Calculated properties

CuMg8Hg6MoTe16 (Cm) was studied in HSE06, where its calculated bandgap energy equals 0.0 eV.
Within r2SCAN, Cd2Cr3IrSe8 (P4332) is found to have a calculated bandgap energy of 0.9 eV.
Within r2SCAN, the (0001) surface of Bi13O20 (R3) is found to have a surface energy per unit area of 0.5 J/m².
Within r2SCAN+rVV10, the (001) surface of TlIn4Al5F30 (P-1) (remark: from the mean of two faces 0.5 eV apart) is found to have a VBM depth below vacuum (semi-local functional) of 10.83 eV and a semilocal EA of 6.26 eV.
Measurements on WO3 (P21/c) find a formation enthalpy of -842.9 kJ/mol. Within HSE06, tungsten(VI) oxide (P6<sub>3</sub>cm) is found to have a heat of formation of -2.1 eV per atom.
Within the study of adsorption in HSE06+D4 (starting from r2SCAN's structures), LaAg<sub>5</sub> (0001) (P6/mmm) is found to have an energy of adsorption of hydrogen from D4-corrected HSE06 of -0.42 eV, a HSE06-D4 adsorption energy of CO of -0.84 eV and a difference in adsorption energies (H minus CO) at the HSE06-D4 level of 0.42 eV.
Ni2Pt (P2/m) was studied in r2SCAN, where its shear modulus G equals 95 GPa and its modulus of elasticity equals 248 GPa.
Within HSE06, In<sub>31</sub>TcO<sub>32</sub> (P4mm) is found to have a calculated bandgap energy of 0.4 eV.
Within r2SCAN, NbCoGe (F-43m) is found to have a heat of formation of -0.5 eV per atom.
Within r2SCAN, Ca<sub>2</sub>Y<sub>2</sub>Hf<sub>4</sub>N<sub>7</sub> (P3m1) is found to have a V/N of 14 Å3/atom.
Within r2SCAN+rVV10, Na<sub>2</sub>CdSnSe<sub>4</sub> (I-4) is found to have a mass per unit volume of 4.17 g cm⁻³, a decomposition energy ΔE<sub>d</sub> (compound minus competing phases) of 34 meV per atom and a cohesive energy of the solid of 3.09 eV per atom.
Zr<sub>2</sub>MoAl<sub>3</sub> (Cmcm) was studied in r2SCAN, where its V/N equals 18 Å3/atom.
Experiment gives LaC2 (I4/mmm) a formation enthalpy of -17 kcal/mol (298 K). lanthanum dicarbide (I4/mcm) was studied in r2SCAN, where its heat of formation equals 0.1 eV per atom.
K<sub>8</sub>Sr<sub>8</sub>PbSn<sub>7</sub>HCl<sub>38</sub>F (P1) was studied in r2SCAN, where its mass per unit volume equals 3.27 g cm⁻³, its decomposition energy ΔE<sub>d</sub> (compound minus competing phases) equals 34 meV per atom and its cohesive energy of the solid equals 3.62 eV per atom.
Within r2SCAN, Hf<sub>12</sub>TlPbGe<sub>4</sub>C<sub>6</sub> (P3) is found to have a net spin moment of 0.0 μB/atom.
Within r2SCAN, Ta<sub>16</sub>CuS<sub>4</sub> (P-42m) is found to have a net spin moment of 0.0 μB/atom.